According to PET-OMat-S (machine-learned potential), HfZrS4 (space group P2/m) (remark: doubtful: it includes the strain energy of another functional's geometry) has a formation energy of -1.55 eV/atom.
According to MACE-MPA-0 (machine-learned potential), HfTa3Se7O (space group Pmm2) has a formation energy of -0.95 eV/atom.
At the PBEsol level, Ga2NP (space group P3m1) shows a formation energy of -0.24 eV/atom.
According to LDA, ZnCd3O4 (space group P-43m) has a formation energy of -1.31 eV/atom.
At the MACE-MPA-0+D3(BJ) (machine-learned potential) level, MgCdCl4 (space group P2/c) shows a formation energy of -1.69 eV/atom.
At the PBEsol level, Sc3In2N5 (space group I4/mmm) shows a formation energy of -1.17 eV/atom.
According to r²SCAN, PdCuSn2 (space group R3) has a formation energy of -0.24 eV/atom.
At the r²SCAN level, RbKBa3Sr3 (space group Pm) shows a formation energy of 0.12 eV/atom.
According to SevenNet-l3i5 (machine-learned potential), SnGeTe2 (space group R3m) has a formation energy of -0.19 eV/atom.
According to SCAN, Si3GeO8 (space group P3m1) (remark: doubtful: it includes the strain energy of another functional's geometry) has a formation energy of -2.68 eV/atom.
At the PBE+D3(BJ) level, a two-dimensional crystal of SbVC2 (space group R3m) (1 layer) shows a formation energy of 0.84 eV/atom.
At the LDA level, Mg2HfZrO6 (space group R3) shows a formation energy of -3.56 eV/atom.
At the PBE level, HfTiGe2 (space group Pmma) shows a formation energy of -0.47 eV/atom.
According to MACE-MPA-0 (machine-learned potential), Ga4CO4 (space group Cmc21) has a formation energy of -1.40 eV/atom.
In experiments on GdNi5 (P6/mmm), the formation enthalpy is -165 kJ/mol, or -0.285 eV/atom (powder, direct synthesis calorimetry). At the PBEsol level, GdNi5 (space group P6/mmm) shows a formation energy of -0.31 eV/atom.
According to PBE, Y2Sc3Al2InN8 (space group Pmm2) has a formation energy of -1.22 eV/atom.
According to PET-OMat-S (machine-learned potential), Hf2RuNi (space group P4/mmm) has a formation energy of -0.58 eV/atom.
At the PBEsol level, InGaAl4B2P8 (space group Pm) (remark: doubtful: it includes the strain energy of another functional's geometry) shows a formation energy of -0.30 eV/atom.
At the PET-OMAD-S (machine-learned potential) level, Pt3S2Se4 (space group C2/m) (remark: doubtful: it includes the strain energy of another functional's geometry) shows a formation energy of -0.40 eV/atom.
According to revPBE+D3(BJ), LiAg2Cu2Cl5 (space group Cm) (remark: doubtful: it includes the strain energy of another functional's geometry) has a formation energy of -0.63 eV/atom.
According to PBE, Fe3NiSb3As5 (space group Pm) has a formation energy of -0.14 eV/atom.
According to PBE, In3Ga3As5Sb (space group Pm) has a formation energy of -0.23 eV/atom.
At the PBE level, a two-dimensional crystal of HfSnSeS3 shows a formation energy of -0.88 eV/atom.
According to PBE, Pd2GeSi (space group Pmc21) has a formation energy of -0.48 eV/atom.
According to PBE+D3(BJ), In3Ga3PAs5 (space group P3m1) (remark: doubtful: it includes the strain energy of another functional's geometry) has a formation energy of -0.23 eV/atom.
At the LDA level, InScO3 (space group C2/m) (remark: doubtful: it includes the strain energy of another functional's geometry) shows a formation energy of -2.90 eV/atom.
According to PBE, Zr4PtPd3Ge4 (space group Pm) has a formation energy of -0.93 eV/atom.
At the r²SCAN level, WGe (space group P213) shows a formation energy of 0.16 eV/atom.
According to PBE+D3(BJ), In4TeSeS2 (space group Cm) has a formation energy of -0.46 eV/atom.
At the PBEsol level, Si2CGe (space group Cm) shows a formation energy of 0.30 eV/atom.
According to PET-MAD-S 1.6 (machine-learned potential), In3GaAs2Sb2 (space group Cm) has a formation energy of -0.30 eV/atom.
At the PET-OMat-S (machine-learned potential) level, AlGa3SbAs3 (space group R3m) shows a formation energy of -0.29 eV/atom.